With AFQMC on the volume (with the RPA's size correction), we obtain for Na2BeSe2 (Ibam) a bulk modulus by AFQMC of 34.2 GPa, a volume by AFQMC of 20.96 Å³ per atom and a correction by AFQMC to the volume of -0.5 %. With AFQMC on the volume (with the RPA's size correction and r2SCAN's curve), we obtain for cubic antiperovskite Ca3SbN a bulk modulus by AFQMC of 60.6 GPa and a volume by AFQMC of 22.81 Å³ per atom. As measured, Ca3SbN (Pm-3m) has a volume of 22.87 Å³/atom (diffraction). Calculations on Mg2GeO4 (Fd-3m) with AFQMC on the volume (with the RPA's size correction) yield a bulk modulus by AFQMC of 180 GPa, a volume by AFQMC of 10.04 Å³ per atom and a correction by AFQMC to the volume of 0.2 %. When Mg2GeO4 (Fd-3m) is measured, the bulk modulus is 179 GPa (spinel, single crystal, 298 K, adiabatic) and the volume is 10.01 Å³/atom (diffraction). With AFQMC on the volume (with the RPA's size correction), we obtain for tetragonal Ga2SiS (I-42d) a bulk modulus by AFQMC of 74.3 GPa, a volume by AFQMC of 21.36 Å³ per atom and a correction by AFQMC to the volume of -0.7 %. Calculations on cubic Ca3PBr3 (Pm-3m) with AFQMC on the volume (with the RPA's size correction) yield a bulk modulus by AFQMC of 40.6 GPa, a volume by AFQMC of 28.55 Å³ per atom and a correction by AFQMC to the volume of 0.6 %. With AFQMC on the volume (with the RPA's size correction), we obtain for monoclinic Sr2CdTeO6 (C2/m) a bulk modulus by AFQMC of 135 GPa, a volume by AFQMC of 13.62 Å³ per atom and a correction by AFQMC to the volume of -1.1 %. Calculations on cubic Si3As4 (P-43m) with AFQMC on the volume (with the RPA's size correction) yield a bulk modulus by AFQMC of 71.5 GPa, a volume by AFQMC of 21.31 Å³ per atom and a correction by AFQMC to the volume of -1.3 %. With AFQMC on the volume (with the RPA's size correction), we obtain for inverse spinel Mg2SnO4 (Imma) a bulk modulus by AFQMC of 141.8 GPa, a volume by AFQMC of 11.54 Å³ per atom and a correction by AFQMC to the volume of 0.0 %.